r2SCAN gives CoNi4Si10 (space group R-3m) (-1.5% uniaxial strain along [0001]) a volume of 12.7 Å³/atom.

PET-OMat-S (machine-learned potential) predicts that CaYScTe2Se2 (space group P2/m) has a volume of 30.1 Å³/atom.

SevenNet-0 (machine-learned potential) predicts that Sn3GeO8 (space group Cmmm) has a volume of 11.8 Å³/atom.

vdW-DF-cx gives WSTe (space group R3m) (at 4 GPa) a volume of 20.1 Å³/atom.

PBE gives Ba2HoCoSe5 (space group P-1) a volume of 28.8 Å³/atom.

MACE-MPA-0 (machine-learned potential) predicts that Lu2Si2O7 (space group C2/m) has a volume of 12.7 Å³/atom. In experiments on it, the volume is 12.51 Å³/atom (293 K, diffraction).

r2SCAN predicts that SnZrO3 (space group R3m) (+0.5% biaxial strain in the (0001) plane) has a volume of 14.8 Å³/atom.

PET-MAD-S 1.6 (machine-learned potential) predicts that InGa5AlSb7 (space group R3m) has a volume of 29.8 Å³/atom.

LDA gives Pb3HfTi2O9 (space group Cmmm) (at 2 GPa) a volume of 12.3 Å³/atom.

PET-OMat-S+D3(BJ) (machine-learned potential) predicts that Cu2BiSbS4 (space group P21/m) (-2.4% uniaxial strain along [010]) has a volume of 20.5 Å³/atom.

SevenNet-l3i5+D3(BJ) (machine-learned potential) predicts that LiCaGaAs2 (space group P3m1) (-2.4% biaxial strain in the (0001) plane) has a volume of 19.9 Å³/atom.

PBEsol gives Mo2C (space group Pbcn) (+2% biaxial strain in the (001) plane) a volume of 12.5 Å³/atom.

PET-OMat-S (machine-learned potential) gives TlSbTe2 (space group R-3m) a volume of 35.0 Å³/atom. As measured, TlSbTe2 (R-3m) has a volume of 32.93 Å³/atom (diffraction).

PBEsol predicts that SnGeSiO6 (space group P2) has a volume of 17.3 Å³/atom.

r2SCAN predicts that TiSi2O6 (space group C2) has a volume of 14.3 Å³/atom.

PET-OMAD-S+D3(BJ) (machine-learned potential) gives CdHg3Br8 (space group P-42m) a volume of 30.3 Å³/atom.